{"compound": "Al6CuIr2", "space_group": "P-3m1", "method": "GGA-PBEsol", "E_f [eV atom⁻¹]": -0.50}
{"compound": "ordered Hf0.5Zr1.5Cu", "space_group": "P4mm", "system": "lattice fixed to that of HfZr3Au2", "method": "r²SCAN", "lowest Γ-point phonon frequency excluding acoustic modes (imaginary reported as negative) [1/cm]": 56.39}
{"compound": "PtV", "space_group": "P21/m", "system": "lattice fixed to that of VNi", "method": "GGA-PBEsol", "lowest Γ-point phonon frequency excluding acoustic modes (imaginary reported as negative) [1/cm]": 124.2}
{"compound": "ZnHfN2", "space_group": "R-3m", "method": "SOGGA", "hole effective mass (harmonic mean over directions) [m_0]": 0.482}
{"compound": "MgCd4SSe4", "space_group": "R3m", "method": "PET-OMAD-S (machine-learned potential)", "V/N [Å³ per atom]": 27.0}
{"compound": "B2NP", "space_group": "P3m1", "system": "under biaxial strain of +3% in the (10-10) plane", "method": "HSE", "c-axis lattice parameter [Å]": 4.987, "crystallographic density Dx [g/cm^3]": 3.034, "mean nearest-neighbor separation [Å]": 1.699, "distance from nitrogen to the closest atom in its first coordination shell [Å]": 1.626, "maximum first-shell bond length around nitrogen [Å]": 1.786, "relative change in the (10-10) interplanar spacing [%]": -0.801}
{"compound": "Al2SrO4", "space_group": "P21/m", "method": "GGA-PBEsol", "shear modulus (VRH average) [GPa]": 84.01, "Young's modulus (Voigt–Reuss–Hill average) [GPa]": 212.7, "VRH Poisson's ratio": 0.266, "longitudinal wave speed cL in a polycrystal [km/s]": 7.734, "vt (polycrystal) [km/s]": 4.366}
{"compound": "NbMoTi2C4", "space_group": "P4mm", "method": "GGA-PBEsol", "remark": "without LO-TO splitting", "ω_max(Γ) [1/cm]": 660}
{"compound": "Ge5SSe2Te2", "space_group": "R3m", "system": "under biaxial strain of +1% in the (0001) plane", "method": "GGA-PBEsol", "calculated band gap Eg [eV]": 0.32}
{"compound": "AlNiMoTa", "space_group": "F-43m", "method": "PET-OMat-S (machine-learned potential)", "E_f [eV atom⁻¹]": -0.15}
{"compound": "TiCrAs2", "space_group": "P-3m1", "method": "GGA-PBEsol", "magnetic moment per atom [μB/atom]": 0.00}
{"compound": "In2TeS", "space_group": "Pmn21", "system": "+1% uniaxial strain along [001]", "method": "mTASK", "calculated band gap Eg [eV]": 1.87}
{"compound": "Cu3FrS2", "space_group": "P-3m1", "method": "r2SCAN+SOC", "hole effective mass (harmonic mean over directions) [m_0]": 0.743}
{"compound": "ZnNa3F6", "space_group": "C2/m", "method": "GGA-PBEsol", "average DOS within approximately ±0.2 eV of the Fermi level [states/eV per atom]": 0.982, "shear modulus (VRH average) [GPa]": 16.16, "Young's modulus (Voigt–Reuss–Hill average) [GPa]": 43.46, "VRH Poisson's ratio": 0.344, "longitudinal wave speed cL in a polycrystal [km/s]": 4.594, "vt (polycrystal) [km/s]": 2.239}
{"compound": "Cs3RbCu2P2", "space_group": "Pm", "method": "SevenNet-l3i5 (machine-learned potential)", "remark": "doubtful: it relaxed to a cell whose proportions differ from the given one's by over 8%", "V/N [Å³ per atom]": 32.5}
{"compound": "SnZr3", "space_group": "Pmmn", "method": "r2SCAN+D3(BJ)", "average DOS within approximately ±0.2 eV of the Fermi level [states/eV per atom]": 0.759}
{"compound": "YCdRbF6", "space_group": "P312", "system": "lattice fixed to that of RbCdBiF6", "method": "r2SCAN+D3(BJ)-ATM", "average high-frequency dielectric constant": 1.951, "isotropically averaged refractive index n(λ → ∞)": 1.397, "double refraction (ne − no)": -0.065}
{"compound": "Nb3CN2", "space_group": "Amm2", "method": "HSE", "remark": "doubtful: it includes the strain energy of another functional's geometry", "E_f [eV atom⁻¹]": -0.96}
{"compound": "BaRh2Mg3", "space_group": "P6/mmm", "method": "r²SCAN", "V/N [Å³ per atom]": 22.1}
{"compound": "Mg3BN3", "space_group": "P63/m", "method": "MACE-MPA-0 (machine-learned potential)", "V/N [Å³ per atom]": 10.3, "measured": "Mg3BN3 (P63/mmc): volume = 12.46 Å³/atom (diffraction)"}
{"compound": "SrLaAg2Bi2", "space_group": "P-3m1", "method": "r²SCAN", "calculated band gap Eg [eV]": 0.00}
{"compound": "BiCd2SbO6", "space_group": "R-3", "method": "r²SCAN", "electron effective mass [m_0]": 0.35}
{"compound": "GaK2BC2", "space_group": "C2/m", "method": "SG4", "V/N [Å³ per atom]": 14.4}
{"compound": "Nb4Hf2CN5", "space_group": "P3m1", "method": "PET-MAD-S 1.6 (machine-learned potential)", "bulk modulus K [GPa]": 242}